Simulation summary

## orthorhombic BN [Fmm2, no. 42], +0.75% biaxial strain in the (010) plane
rev-vdW-DF2 results
lowest zone-centre optic mode frequency (negative when imaginary): 747.5 cm^-1

## monoclinic ordered NiGe0.125Si0.875 [Pm, no. 6], +2% biaxial strain in the (100) plane
PBEsol results
N(E) within ~0.4 eV of E_F: 0.269 states/eV per atom
strain energy per atom: 8.713 meV per atom
mean in-plane stress (negative in compression): 5.394 GPa

## hexagonal TlGaBi2O6 [P-6m2, no. 187]
SevenNet-0+D3(BJ) (machine-learned potential) results
remark: without LO-TO splitting
top zone-centre optical mode: 608 cm^-1

## Ni2GeSi [Pmm2], -1.5% uniaxial strain along [100]
PBEsol results
a-axis length: 3.026 Å
cell parameter along the b axis: 3.337 Å
unit-cell parameter c: 14.28 Å
ρ_calc: 7.533 g cm⁻³
avg. NN distance r_NN: 2.329 Å
shortest center-to-vertex distance in the Ge coordination polyhedron: 2.377 Å

## trigonal GeZn2O3 [P3m1, no. 156]
LDA results
computed lowest direct bandgap: 0.994 eV

## Pb2Ga2Te5 [P-3m1]
r2SCAN+rVV10 results
N(E) within ~0.2 eV of E_F: 0.202 states/eV per atom

## rhombohedral BiCuF4 [R-3m, no. 166], at 5 GPa
PET-OMat-S (machine-learned potential) results
atomic volume: 14 Å3/atom

## trigonal CoPbLiF6 [P321, no. 150]
PBE+U results
a-axis length: 9.105 Å
unit-cell parameter c: 5.303 Å

## RuIrNi [I4mm]
PBEsol results
resistivity–mean free path product in the basal plane: 4.136 10⁻¹⁶ Ω m²
ρ_0 × λ (∥ c): 6.630 10⁻¹⁶ Ω m²

## cubic Cr2NiO4 [Fd-3m, no. 227], +4.5% biaxial strain in the (001) plane
PBEsol results
N(E) within ~0.4 eV of E_F: 0.500 states/eV per atom
spin polarization near the Fermi level: 98.61 %
maximum site-projected spin moment: 2.670 μB
strain energy per atom: 22.56 meV per atom
mean in-plane stress (negative in compression): 9.233 GPa
experimental value: unstrained Cr2NiO4 (Fddd): ordered moment = 1.83 μB (for Ni, 2 K, neutron powder diffraction)

## γ′-Co3Ta
PBEsol results
ρ_calc: 12.87 g cm⁻³
avg. NN distance r_NN: 2.537 Å
a-axis length: 3.587 Å
mean distance between the cobalt site and the 12 closest atoms: 2.537 Å
experimental value: density = 12.25 g/cm³ (α, Cu3Au type, X-ray density, metastable phase, X-ray diffraction), a = 3.647 Å (295 K)

## Y4MgZnSe8 [F-43m], at 0.5 GPa
PBE results
electron band mass: 0.22 m_0

## 2H-GaCuO2, +2% biaxial strain in the (0001) plane, other dimensions held
PET-MAD-S 1.6 (machine-learned potential) results
strain energy per atom: 8.866 meV per atom
mean in-plane stress (negative in compression): 6.232 GPa

## tetragonal TiSnBa2O6 [P4/mmm, no. 123]
revPBE results
hole conductivity effective mass (directional harmonic mean): 1.345 m_0

## 2H-AlCuO2 [P6_3/mmc, no. 194], -3% uniaxial strain along [0001]
rigid-ion Morse (force field) results
lowest zone-centre optic mode frequency (negative when imaginary): -136.3 cm^-1

## monoclinic GaInSc2B2N6 [C2, no. 5]
PBEsol results
ρ_calc: 4.697 g cm⁻³
avg. NN distance r_NN: 1.701 Å
a-axis length: 10.49 Å
cell parameter along the b axis: 9.711 Å
unit-cell parameter c: 5.340 Å
angle between the a and c axes of the conventional cell: 99.04 deg